Computed values

BaAg2SiS3Se (Cmc21); MACE-MPA-0 (machine-learned potential); atomic volume: 24.3 Å3/atom
rock-salt InP (Fm-3m); r²SCAN; unit cell dimension a: 5.495 Å; crystal density: 5.835 g/cm³; mean NN distance: 2.748 Å; vs measured: InP (zinc-blende, F-43m): density 4.791 g/cm³ (300 K, X-ray density from lattice constant)
RaPtCl6 (R-3m); BEEF-vdW; formation energy from the elements: -1.37 eV atom⁻¹
SrEu4Mg (P4/mmm), on the lattice of SrCa4Mg; GGA-PBEsol (remark: doubtful: the average over energy may be far from the value at the Fermi level itself, and can even change the other way); electronic DOS in a window of about ±0.2 eV centered on the Fermi energy: 1.622 states/eV per atom; spin polarization near the Fermi level: 53.81 %
Ag2SnSe3 (Cmc21), -4.5% biaxial strain in the (001) plane; PET-OMAD-S (machine-learned potential); atomic volume: 25.7 Å3/atom
ZnHg2S2Se (C2); GGA-PBEsol; atomic volume: 22.2 Å3/atom
α-lithium nitride, -2% biaxial strain in the (0001) plane; r²SCAN; calculated smallest direct gap: 1.717 eV
RbAlSe2O8 (P-3m1), at 8 GPa; r²SCAN; photon energy at which the absorption coefficient reaches 10 μm⁻¹: 5.580 eV; R(589 nm): 7.288 %; RI at 589 nm: 1.740; extinction coefficient at 589 nm: 0.000; RI at 193 nm: 2.017; extinction coefficient at 193 nm: 0.362
rhombohedral LaGaO3 (R-3c); HSE; calculated smallest direct gap: 5.673 eV; vs measured: LaGaO3 (Pnma): band gap 4.4 eV
Ti6TaAl5 (P2/m); MACE-MPA-0 (machine-learned potential); atomic volume: 16.5 Å3/atom
indium bismuthide (InBi) (P4/nmm), +2% uniaxial strain along [110]; r²SCAN; calculated band-gap energy: 0.00 eV
InCu5Sn2 (Pmm2); LDA (remark: doubtful: it includes the strain energy of another functional's geometry); formation energy from the elements: 0.08 eV atom⁻¹
β-lead(II) oxide; HSE; calculated band-gap energy: 2.95 eV; vs measured: band gap 2.5 eV (orthorhombic beta)
TiWAl6 (C2/m); WC (remark: doubtful: it includes the strain energy of another functional's geometry); formation energy from the elements: -0.29 eV atom⁻¹
MgK2SiTeSe3 (Cm); r2SCANh; photon energy at which the absorption coefficient reaches 10 μm⁻¹: 3.986 eV; R(589 nm): 17.37 %; RI at 589 nm: 2.429; extinction coefficient at 589 nm: 0.000; RI at 193 nm: 2.397; extinction coefficient at 193 nm: 1.835
Ta5VIrSb (Pmm2); r²SCAN; bulk modulus: 219 GPa
Ni4FeGa5 (P4/mmm); r²SCAN; electronic DOS in a window of about ±0.2 eV centered on the Fermi energy: 0.419 states/eV per atom
Ir3Si (I4/mcm), -3% biaxial strain in the (110) plane; OFR2; calculated band-gap energy: 0.00 eV
Ru2Co4PtGeSi4 (I4mm); MS1 (remark: doubtful: it includes the strain energy of another functional's geometry); formation energy from the elements: -0.36 eV atom⁻¹
KYS2 (R-3m); GGA-PBEsol; bulk modulus: 47 GPa
Sc4Pt3Zn (P4/mmm), -0.8% biaxial strain in the (001) plane; GGA-PBEsol; atomic volume: 17.3 Å3/atom
Ca3Au2Zn2Sb4 (P-3m1), +2.4% biaxial strain in the (0001) plane, other dimensions held; r²SCAN; mean NN distance: 2.903 Å; minimum distance from Sb to its nearest neighbors: 2.717 Å; d_max from Sb to its first coordination shell: 2.801 Å
Ti2Nb3Cu5 (P4/mmm); HSE; atomic volume: 14.6 Å3/atom
Ga2HfO5 (Cmcm); revTPSS; electron effective mass: 0.35 m₀
C4H9NO4Se (Pc), at 3 GPa; r²SCAN; hole eff. mass (directional harmonic avg.): 1.593 m₀
tetragonal scheelite BiVO4 (I41/a); LDA; calculated band-gap energy: 2.17 eV
Ge2Te3 (P-31m), +1.5% uniaxial strain along [0001]; TASK; electronic DOS in a window of about ±0.2 eV centered on the Fermi energy: 0.325 states/eV per atom
Pb2Hf7O16 (R-3); r²SCAN; electron effective mass: 0.78 m₀
AlZnSbO (P4/nmm); WC; electronic DOS in a window of about ±0.2 eV centered on the Fermi energy: 0.365 states/eV per atom
TiNb2Si2C5 (P3m1); PET-OMat-S (machine-learned potential) (remark: without LO-TO splitting); top zone-centre optical mode: 750 1/cm
WPd12 (Im-3); r²SCAN; frequency of the lowest Γ-point optical mode (negative values denote imaginary frequencies): 78.96 1/cm
Hf2Nb2WC5 (R3m), +1.6% biaxial strain in the (0001) plane, other dimensions held; TM; electronic DOS in a window of about ±0.2 eV centered on the Fermi energy: 0.278 states/eV per atom